Within PBEsol+DMFT, Co2W2NbTa3 in Pmm2 (fixed Ta3NbW2Ru2 cell) is found to have a maximum long-time d-shell magnetic moment in the paramagnetic phase of 0.636 μB, a max. instantaneous d moment of 1.732 μB and a QP mass enhancement of 1.572.

Experimentally, ZnMgO2 (alloy, P63mc) has a band gap of 4.5 eV (film). ZnMgO2 in R3m was studied in r²SCAN+D4, where its calculated minimum vertical band gap equals 1.986 eV.